Simulation summary

compound	space group	case	theory	remark	result	experiment
ScPb₂AsS₆	Fm3̄m	-	optB86b-vdW	-	density of states within about 0.2 eV of the Fermi level 0.551 states/eV per atom	-
Ga₅AlAs₆	P3m1	-	DFT-PBEsol	-	energy of formation -0.33 eV per atom	-
In₂GaAl₃N₆	Cm	under biaxial strain of -0.75% in the (001) plane	DFT-PBE	-	mean electron mass 0.19 electron masses	-
In₂GeGa₂Te₅	R3m	-	DFT (r2SCAN)	doubtful: it includes the strain energy of another functional's geometry	energy of formation -0.23 eV per atom	-
TaMoTe₄	P6̄m2	-	DFT-PBE	doubtful: it includes the strain energy of another functional's geometry	energy of formation -0.26 eV per atom	-
AlBNP	P6̄m2	under biaxial strain of +0.75% in the (0001) plane	PBE+D3(BJ)	-	energy relative to the unstrained cell 2.830 meV/atom; mean in-plane stress, positive in tension 4.332 GPa	-
Al5GaP6	P31m	+1.6% biaxial strain in the (0001) plane	GFN1-xTB (tight binding)	-	lowest optical phonon at the zone centre (negative if imaginary) 89.28 cm⁻¹	-
Cd3SSeTe	P3m1	-3% biaxial strain in the (11-20) plane	DFT-PBEsol	doubtful	energy relative to the unstrained cell 12.46 meV/atom	-
ordered AlSe₀.₇₅S₀.₂₅	P6̄m2	-	PET-MAD-S 1.6+D3(BJ) (machine-learned potential)	-	lowest optical phonon at the zone centre (negative if imaginary) 14.92 cm⁻¹	-
C11b NbSi2	I4/mmm	-	PET-MAD-S 1.6 (machine-learned potential)	-	volume 14.6 Å³ per atom	NbSi2 (P6222): volume = 14.60 Å³/atom (diffraction)
ordered In₀.₅Ga₀.₅S₀.₅Se₀.₅	-	nanosheet, uniaxial ε = +2% along the shortest lattice translation	HSE03	-	computed smallest direct gap 1.928 eV	-
Rb2AgSbCl6	Fm-3m	-	DFT-PBEsol	-	mean electron mass 0.35 electron masses	-
InSb3Se2Te4	Cm	-	PET-MAD-S 1.6 (machine-learned potential)	-	lowest optical phonon at the zone centre (negative if imaginary) 36.68 cm⁻¹	-
GeSc₂S₂Te₂	I4̄m2	-	DFT-PBE	-	computed band gap 0.18 eV	-
ordered Si₁.₅Ge₁.₅N₄	Pm	under biaxial strain of +0.75% in the (010) plane	MACE-MPA-0+D3(BJ) (machine-learned potential)	-	energy relative to the unstrained cell 1.876 meV/atom; mean in-plane stress, positive in tension 3.455 GPa	-
MnFeTe₂	P3̄m1	-	DFT-PBE	-	net moment 1.24 μB per atom	-
Ca₂TiNbO₆	P4/mmm	-	DFT-PBE	-	volume 12.4 Å³ per atom	-
simple cubic Si	-	-	DFT (r2SCAN)	-	volume 16.1 Å³ per atom	Si (Fd-3m): volume = 20.02 Å³/atom (diffraction)
ZrSi	Cmmm	-	DFT-PBE	without LO-TO splitting	top optical phonon 318 cm⁻¹	-
ordered Hg₀.₅Zn₀.₅S₀.₅Te₀.₅	R3m	at 2 gigapascals	DFT (r2SCAN)	without LO-TO splitting	top optical phonon 308 cm⁻¹	-
wurtzite ZnS	P63mc	-	DFT (r2SCAN)	-	volume 19.4 Å³ per atom	volume = 19.81 Å³/atom (diffraction)
Li₆S₂HI	C2	-	MACE-MPA-0 (machine-learned potential)	-	bulk modulus 27 GPa	-
MnB₂	P6/mmm	under biaxial strain of +0.8% in the (0001) plane	DFT-PBE	-	density of states within about 0.4 eV of the Fermi level 0.250 states/eV per atom; largest spin moment on one atom 2.251 μB	unstrained MnB2 (P6/mmm): ordered moment = 2.6 μB (for Mn, 77 K)
InGaAl2Sb4	P1	P1 order with 54% unlike pairs	DFT-PBEsol	-	energy relative to the Cm order with 46% unlike pairs 4.751 meV/atom	-
CdGe2Br6	P-3m1	-	HSE06@PBE	-	computed band gap 3.00 eV	-
InAl2GaS6	R3	-	DFT (LDA)	-	mean electron mass 0.16 electron masses	-
Ba₃ZrTi₂O₉	Cmm2	-	PET-OMat-S (machine-learned potential)	-	volume 14.1 Å³ per atom	-
CaMg₂AsBi	P3m1	-	DFT (r2SCAN)	-	computed band gap 1.15 eV	-
ZrTaCoSi₂	I4̄m2	under biaxial strain of -3% in the (001) plane	PET-OMat-S (machine-learned potential)	-	volume 15.2 Å³ per atom	-
LuFe₄Ga₂	P4₂/mnm	-	DFT-PBE	-	volume 14.5 Å³ per atom	-
TaZrP₂	P3m1	at 6 gigapascals	LAK	-	density of states within about 0.2 eV of the Fermi level 0.818 states/eV per atom; mean Fermi velocity 2.463 10⁵ m/s	-
CoPdNiSi6	P3m1	-	DFT (LDA)	-	density of states within about 0.2 eV of the Fermi level 0.215 states/eV per atom	-